GGA-PBE run on YSeH (P-6m2, hexagonal), Hf_Y, under +0.5% of biaxial strain in the (0001) plane (on the ordered crystal's own axes), 1 in 8 finished: calculated widest DOS gap near the Fermi level EF = 1.266 eV, calculated E_gap (HOMO-LUMO) = 0.000 eV
PBE0@PBE run on BaNa2S2 (P-3m1) finished: calculated widest DOS gap near the Fermi level EF = 4.661 eV, calculated E_gap (HOMO-LUMO) = 4.661 eV
GGA-PBE run on α-cristobalite silica, neutral O_i, 24-atom cell finished: calculated widest DOS gap near the Fermi level EF = 4.362 eV, calculated E_gap (HOMO-LUMO) = 4.362 eV [measured: undoped SiO2 (amorphous, fused silica): band gap = 8.7 eV]
HSE run on manganese(II) oxide (R-3m, rhombohedral), neutral v_O, 28-atom cell finished: calculated widest DOS gap near the Fermi level EF = 2.440 eV, calculated E_gap (HOMO-LUMO) = 2.440 eV, total spin magnetic moment of the cell = 0.000 Bohr magnetons, largest atomic spin magnetic moment = 4.522 Bohr magnetons [measured: undoped MnO (Fm-3m): band gap = 3.6 eV (298 K)]
GGA-PBE run on RbLuO2 (R-3m, rhombohedral) finished: calculated widest DOS gap near the Fermi level EF = 3.323 eV, calculated E_gap (HOMO-LUMO) = 3.323 eV
r²SCAN+rVV10 run on ordered RbO3I0.5Br0.5 (R3m, rhombohedral), neutral I_i, 30-atom cell finished: calculated widest DOS gap near the Fermi level EF = 1.528 eV, calculated E_gap (HOMO-LUMO) = 0.000 eV
GGA-PBEsol run on In7Te10 (R32, rhombohedral), neutral v_Te (site 5 of 5), 34-atom cell finished: calculated widest DOS gap near the Fermi level EF = 0.625 eV, calculated E_gap (HOMO-LUMO) = 0.625 eV
HSE run on ilmenite NiTiO3 (R-3), Fe substituting for Ni, 12.5% Fe (remark: not the ground state; doubtful) finished: calculated widest DOS gap near the Fermi level EF = 1.922 eV
r²SCAN+D4 run on ordered Mg0.2Zn0.8S0.8Se0.2 (R3m, rhombohedral) finished: calculated widest DOS gap near the Fermi level EF = 2.221 eV, calculated E_gap (HOMO-LUMO) = 2.221 eV
DFT-LDA run on ordered In0.5Al0.5P0.5As0.5 (R3m, rhombohedral), neutral v_In, 28-atom cell (remark: doubtful: the moment doesn't fit the electron count, so bands are partly filled on this k-mesh) finished: calculated widest DOS gap near the Fermi level EF = 0.291 eV, calculated E_gap (HOMO-LUMO) = 0.000 eV
PBE0 run on LaBiFe2O6 (R3), Pb substituting for Fe (site 2 of 2), 1 in 6 (remark: doubtful) finished: calculated widest DOS gap near the Fermi level EF = 1.839 eV [measured: undoped LaBiFe2O6 (orthorhombic perovskite, Pnma): band gap = 2.17 eV (ceramic, UV-Vis-NIR diffuse reflectance)]
HSE06@PBE run on wurtzite zinc selenide finished: calculated widest DOS gap near the Fermi level EF = 2.553 eV, calculated E_gap (HOMO-LUMO) = 2.553 eV [measured: band gap = 2.79 eV (single crystal, 295 K, photoconductivity maximum)]
GGA-PBEsol run on ordered Sb2Se0.5Te2.5, two-dimensional crystal finished: calculated widest DOS gap near the Fermi level EF = 0.519 eV, calculated E_gap (HOMO-LUMO) = 0.519 eV
HSE06@PBE run on wurtzite ZnO (P63mc) finished: calculated widest DOS gap near the Fermi level EF = 2.475 eV, calculated E_gap (HOMO-LUMO) = 2.475 eV [measured: band gap = 3.37 eV (wurtzite, bulk)]
PBE0@PBE run on rutile MgF2 (P42/mnm), neutral F vacancy, under +1.5% of biaxial strain in the (001) plane, 24-atom cell finished: calculated widest DOS gap near the Fermi level EF = 6.164 eV, calculated E_gap (HOMO-LUMO) = 2.089 eV, total spin magnetic moment of the cell = 1 Bohr magnetons, largest atomic spin magnetic moment = 0.039 Bohr magnetons [measured: undoped MgF2 (P42/mnm): optical gap = 11.8 eV (single crystal)]
GGA-PBEsol run on Ga2AlP3 (P3m1, trigonal), neutral Cu_i, 24-atom cell finished: calculated widest DOS gap near the Fermi level EF = 0.736 eV, calculated E_gap (HOMO-LUMO) = 0.000 eV
HSE06@PBE run on theta-Al2O3 (C2/m), neutral O vacancy (site 2 of 3), 60-atom cell finished: calculated widest DOS gap near the Fermi level EF = 4.496 eV, calculated E_gap (HOMO-LUMO) = 4.496 eV [measured: undoped Al2O3 (θ, C2/m): band gap = 7.4 eV]
r²SCANh run on ordered Sn0.25Ge0.75S0.25Se0.75 (Pm, monoclinic), Ga_Ge (next to 1 S and 2 Se), 1 in 12 finished: calculated widest DOS gap near the Fermi level EF = 0.852 eV, calculated E_gap (HOMO-LUMO) = 0.852 eV, total spin magnetic moment of the cell = 1 Bohr magnetons, largest atomic spin magnetic moment = 0.195 Bohr magnetons
RPBE run on Tl3Br2I (P-6m2) finished: calculated widest DOS gap near the Fermi level EF = 2.336 eV, calculated E_gap (HOMO-LUMO) = 2.336 eV
GGA-PBE run on Cd2SSe (P3m1), Au substituting for Cd (next to 3 S and 1 Se), 1 in 18 finished: calculated widest DOS gap near the Fermi level EF = 0.511 eV, calculated E_gap (HOMO-LUMO) = 0.000 eV
HSE06@PBE run on GaAlB4N6 (P3m1), Ge substituting for Al, 1 in 4 finished: calculated widest DOS gap near the Fermi level EF = 2.134 eV, calculated E_gap (HOMO-LUMO) = 1.295 eV, total spin magnetic moment of the cell = 1 Bohr magnetons, largest atomic spin magnetic moment = 0.166 Bohr magnetons
HSE06@PBE run on wurtzite aluminum nitride (P63mc, hexagonal), neutral N_i, 48-atom cell finished: calculated widest DOS gap near the Fermi level EF = 2.195 eV, calculated E_gap (HOMO-LUMO) = 2.049 eV, total spin magnetic moment of the cell = 1 Bohr magnetons, largest atomic spin magnetic moment = 0.207 Bohr magnetons [measured: undoped AlN (P63mc): band gap = 6.1 eV (direct)]
r²SCAN+rVV10 run on OsAl2 (I4/mmm), Zn substituting for Al, under -1.6% of biaxial strain in the (001) plane, 1 in 32 finished: calculated widest DOS gap near the Fermi level EF = 0.462 eV, calculated E_gap (HOMO-LUMO) = 0.000 eV
HSEsol run on ordered Cd0.5Zn0.5Se0.5Te0.5 (R3m, rhombohedral) finished: calculated widest DOS gap near the Fermi level EF = 1.557 eV, calculated E_gap (HOMO-LUMO) = 1.557 eV
r²SCAN run on Na2NiAlF7 weberite, neutral v_Ni, 44-atom cell finished: calculated widest DOS gap near the Fermi level EF = 2.580 eV, calculated E_gap (HOMO-LUMO) = 0.241 eV
WC run on ordered Mg0.5Zn0.5O (Pmc21, orthorhombic), Ga_Zn, 25% Ga finished: calculated widest DOS gap near the Fermi level EF = 1.689 eV, calculated E_gap (HOMO-LUMO) = 0.000 eV [measured: Mg0.5Zn0.5O (alloy, P63mc): band gap = 4.5 eV (film)]
HSE run on MgZn2S2Se (P3m1, trigonal), under +1.5% of biaxial strain in the (0001) plane (on the ordered crystal's own axes) finished: calculated widest DOS gap near the Fermi level EF = 2.691 eV, calculated E_gap (HOMO-LUMO) = 2.691 eV
PBE0 run on TiSiO4 (P-6m2) finished: calculated widest DOS gap near the Fermi level EF = 6.548 eV, calculated E_gap (HOMO-LUMO) = 6.548 eV
GGA-PBEsol run on SnGeSi2O8 (Cmm2) finished: calculated widest DOS gap near the Fermi level EF = 2.060 eV, calculated E_gap (HOMO-LUMO) = 2.060 eV
HSE run on SnGe4SiN8 (C2/m), Ga substituting for Ge (4-fold site), 1 in 8 finished: calculated widest DOS gap near the Fermi level EF = 2.490 eV, calculated E_gap (HOMO-LUMO) = 0.000 eV
HSE run on ScSi2NbO8 (I-4m2, tetragonal), neutral v_Si (site 2 of 2), 36-atom cell finished: calculated widest DOS gap near the Fermi level EF = 3.160 eV, calculated E_gap (HOMO-LUMO) = 3.160 eV
GGA-PBE run on Sr3HfTi2O9 (P4/mmm, tetragonal), Ba_Sr (site 2 of 2), 1 in 6 finished: calculated widest DOS gap near the Fermi level EF = 1.727 eV, calculated E_gap (HOMO-LUMO) = 1.727 eV